{"formula": "Na2TiMoO6", "sg": "P4/mmm", "xc": "DFT-r2SCAN", "V/N [Å3/atom]": 11}
{"formula": "HfSiC2", "sg": "P63mc", "xc": "DFT-PBE", "V/N [Å3/atom]": 13}
{"formula": "SnPbZr2O6", "sg": "P4/mmm", "xc": "DFT-PBEsol", "remark": "doubtful", "hole effective mass (harmonic mean over directions) [m_e]": 0.422}
{"formula": "ordered Ge0.25Si0.75", "sg": "P3m1", "case": "-1% isotropic strain within the (10-10) plane", "xc": "DFT-PBE", "remark": "without LO-TO splitting", "maximum zone-center phonon frequency (no LO-TO splitting) [cm-1]": 490, "experiment": "Ge0.25Si0.75 (diamond-type random alloy, Fd-3m): highest zone-centre phonon = 502 cm⁻¹ (film, 300 K, Raman scattering)"}
{"formula": "Ni3Au3InSn", "sg": "Pmm2", "xc": "DFT-r2SCAN", "calculated bandgap [eV]": 0.0}
{"formula": "HfMoCN", "sg": "R3m", "xc": "MACE-MPA-0 (machine-learned potential)", "remark": "without LO-TO splitting", "maximum zone-center phonon frequency (no LO-TO splitting) [cm-1]": 494}
{"formula": "In2AlAs3", "sg": "P3m1", "xc": "DFT-PBE", "E_form [eV per atom]": -0.3}
{"formula": "half-Heusler LiMgP", "sg": "F-43m", "case": "ε_[110] = +0.5%, uniaxial", "xc": "DFT-PBEsol", "static ε_r": 12}
{"formula": "cubic perovskite RbZnF3", "sg": "Pm-3m", "xc": "HSEsol", "calculated bandgap [eV]": 6.1}
{"formula": "low-temperature Mn4Al11", "case": "+3.6% isotropic strain within the (100) plane", "xc": "DFT-PBE", "lattice constant a [Å]": 4.947, "unit cell dimension b [Å]": 5.227, "unit cell dimension c [Å]": 9.085, "ρ [g cm⁻³]": 3.859, "average distance from each atom to its closest neighbor [Å]": 2.497, "shortest bond length from Al to its first coordination sphere [Å]": 2.397, "experiment": "Mn4Al11 (P-1): a = 5.088, b = 8.844, c = 5.056 Å (single crystal, 295 K, single-crystal XRD, on the paper's own axes)"}
{"formula": "TaZn2", "sg": "Cmmm", "case": "ε_[001] = -0.8%, uniaxial", "xc": "PET-OMat-S (machine-learned potential)", "strain energy [meV/atom]": 0.485, "uniaxial normal stress (compression negative) [GPa]": -1.180}
{"formula": "ordered MnGa0.5Al0.5", "sg": "Pmmm", "case": "magnetic moments reversed on every other (100) plane", "xc": "DFT-r2SCAN", "electronic density of states near the Fermi level (within about 0.4 eV) [states/eV per atom]": 0.654, "largest atomic spin magnetic moment [Bohr magnetons]": 3.123}
{"formula": "Nb3Mo", "sg": "Fm-3m", "xc": "DFT-PBE", "remark": "without LO-TO splitting", "maximum zone-center phonon frequency (no LO-TO splitting) [cm-1]": 234}
{"formula": "K2HgTiTe4", "sg": "I-42m", "xc": "DFT-HSE06", "calculated direct gap E_g,dir [eV]": 2.210}
{"formula": "ordered Zn0.5Hg0.5Br2", "case": "freestanding sheet, ε_biax = +2.4% in plane", "xc": "DFT-PBEsol", "average distance from each atom to its closest neighbor [Å]": 2.662, "thickness t measured between outermost atomic centres [Å]": 2.991, "shortest bond length from Zn to its first coordination sphere [Å]": 2.610, "largest Zn–ligand distance in the first coordination shell [Å]": 2.665}
{"formula": "Ga3SbAs2", "sg": "P3m1", "xc": "DFT (LDA)", "remark": "without LO-TO splitting", "maximum zone-center phonon frequency (no LO-TO splitting) [cm-1]": 266}
{"formula": "L10 NiCu", "case": "+4.5% isotropic strain within the (100) plane", "xc": "DFT-PBEsol", "lowest ω_opt(Γ) (< 0 if imaginary) [cm-1]": 168.8}
{"formula": "BiSbSe2Te", "sg": "R3m", "xc": "DFT-HSE06", "calculated direct gap E_g,dir [eV]": 0.688, "experiment": "BiSbSe2Te (alloy, R-3m): band gap = 0.16 eV (300 K, onset of infrared transmittance)"}
{"formula": "Ta2VC3", "sg": "P-6", "xc": "DFT-PBE", "calculated bandgap [eV]": 0.0}
{"formula": "ordered Hf0.5Ti0.5Si2", "sg": "Amm2", "xc": "DFT-PBEsol", "E_form [eV per atom]": -0.7}
{"formula": "ordered Zr0.5Ti0.5O2", "sg": "I-4m2", "case": "ε_[001] = -3%, uniaxial", "xc": "DFT-PBE", "electron effective mass m* [m_e]": 0.73}
{"formula": "HfSiO4", "sg": "R-3m", "case": "+0.75% isotropic strain within the (0001) plane", "xc": "DFT-PBE", "lattice constant a [Å]": 5.887, "unit cell dimension c [Å]": 28.14, "ρ [g cm⁻³]": 3.192, "average distance from each atom to its closest neighbor [Å]": 1.709, "shortest bond length from O to its first coordination sphere [Å]": 1.623, "largest O–ligand distance in the first coordination shell [Å]": 1.940, "experiment": "unstrained HfSiO4 (tetragonal, I41/amd): density = 7 g/cm³ (298 K)"}
{"formula": "α′-Ag3In", "sg": "Pm-3m", "xc": "rVV10", "remark": "doubtful", "electronic density of states near the Fermi level (within about 0.2 eV) [states/eV per atom]": 0.323}
{"formula": "HfNbTi2Si4", "sg": "Pmmm", "xc": "DFT-PBEsol", "V/N [Å3/atom]": 15}
{"formula": "Pb2SnSe3", "sg": "I4/mmm", "case": "P = 4 GPa", "xc": "rSCAN", "V/N [Å3/atom]": 27}
{"formula": "orthorhombic BaPbO3", "xc": "DFT (LDA)", "hole effective mass (harmonic mean over directions) [m_e]": 1.542}
{"formula": "HfNiPb", "sg": "F-43m", "xc": "WC", "remark": "doubtful: the gap is so narrow that the bands may be inverted", "electron effective mass m* [m_e]": 0.49}
{"formula": "TiWGe2Si2", "sg": "C2", "xc": "DFT-PBEsol", "V/N [Å3/atom]": 14}
{"formula": "NbCo6Ge6", "sg": "P6/mmm", "xc": "DFT-PBEsol", "ρ [g cm⁻³]": 8.999, "average distance from each atom to its closest neighbor [Å]": 2.421, "lattice constant a [Å]": 4.954, "unit cell dimension c [Å]": 7.659, "mean distance between the cobalt site and the 10 closest atoms [Å]": 2.460}
{"formula": "NbW3Se8", "sg": "Imm2", "xc": "PBE+D3(BJ)", "remark": "doubtful", "electronic density of states near the Fermi level (within about 0.4 eV) [states/eV per atom]": 0.266}
{"formula": "Al4AsN3", "sg": "Cm", "xc": "DFT-r2SCAN", "mean distance between the Al site and its first-shell neighbors [Å]": 1.998}
{"formula": "SeS2", "sg": "C2", "xc": "PBE+D3(BJ)", "remark": "doubtful", "hole effective mass (harmonic mean over directions) [m_e]": 0.588}